{"compound": "Al1 Ga1 O3", "space_group": "No. 8", "system": "ε_biax = -4.5% in the (001) plane", "method": "PET-OMAD-S (machine-learned potential)", "average volume per atom [Å^3/atom]": 9.4}
{"compound": "Hf2 In1 K1 O6", "space_group": "No. 123", "system": "pressure: 2.5 GPa", "method": "r2SCAN", "volume strain ε_V [%]": -1.414}
{"compound": "Al6 Cu3 Ir1 Ru4", "space_group": "No. 38", "method": "rev-vdW-DF2", "DOS near E_F (about ±0.4 eV) [states/eV per atom]": 0.496}
{"compound": "La2 Mn1 S6 Ti1", "space_group": "No. 225", "method": "PBE", "formation energy from the elements [eV per atom]": -1.41}
{"compound": "LaYSc2O6", "space_group": "R32", "method": "r2SCAN", "remark": "doubtful: it includes the strain energy of another functional's geometry", "formation energy from the elements [eV per atom]": -3.78}
{"compound": "Si1 Zr1", "space_group": "No. 194", "system": "ε_biax = -0.8% in the (0001) plane", "lab value": "unstrained Si1 Zr1 (B27, Pnma): band gap = 0 eV (metallic, no gap)", "method": "PBEsol", "calculated bandgap energy [eV]": 0.00}
{"compound": "orthorhombic tridymite (SiO2)", "space_group": "No. 20", "system": "uniaxially strained by +1% along [010]", "lab value": "unstrained SiO2 (C2221): volume = 15.08 Å³/atom (diffraction)", "method": "Tersoff (force field)", "average volume per atom [Å^3/atom]": 15.7}
{"compound": "rock-salt TaC", "space_group": "Fm-3m", "lab value": "shear modulus = 220 GPa (B1, 300 K), Young's modulus = 560 GPa, C11 = 595 GPa (B1, single crystal, ultrasonics), C12 = 150 GPa (B1, single crystal, neutron data)", "method": "PBE", "DOS near E_F (about ±0.2 eV) [states/eV per atom]": 0.307, "Fermi-surface average of v_F [10⁵ m/s]": 9.925, "G_H [GPa]": 225.4, "E_Hill [GPa]": 550.7, "C11 [GPa]": 733.3, "C12 [GPa]": 127.3}
{"compound": "O2 Ti1", "space_group": "No. 152", "lab value": "O2 Ti1 (P42/mnm): volume = 10.38 Å³/atom (diffraction)", "method": "MACE-MPA-0 (machine-learned potential)", "average volume per atom [Å^3/atom]": 19.7}
{"compound": "double hexagonal close-packed Mg", "method": "LDA", "average volume per atom [Å^3/atom]": 21.7}
{"compound": "Ag2 As1 Cl1 Tl2", "space_group": "No. 31", "system": "uniaxially strained by -1% along [001]", "method": "PBE", "DOS near E_F (about ±0.4 eV) [states/eV per atom]": 0.134, "strain energy [meV atom⁻¹]": 0.099, "uniaxial stress σ (positive in tension) [GPa]": -0.210}
{"compound": "hcp Sc", "space_group": "P63/mmc", "system": "at 1.5 GPa", "method": "PBEsol", "wavenumber of the lowest-lying optical phonon at the Brillouin zone centre (negative if imaginary) [cm⁻¹]": 138.1}
{"compound": "In2GaAs3", "space_group": "P3m1", "method": "optB88-vdW", "remark": "doubtful: it includes the strain energy of another functional's geometry", "formation energy from the elements [eV per atom]": -0.19}
{"compound": "VWO4", "space_group": "I-4m2", "method": "PET-MAD-S 1.6 (machine-learned potential)", "remark": "without LO-TO splitting", "highest Γ-point phonon frequency [cm⁻¹]": 674}
{"compound": "B3 N4 Sc1", "space_group": "No. 44", "method": "r²SCAN+rVV10", "calculated bandgap energy [eV]": 0.00}
{"compound": "YAlS3", "space_group": "P63/mmc", "system": "at 2.5 GPa", "method": "PET-OMat-S (machine-learned potential)", "average volume per atom [Å^3/atom]": 21.5}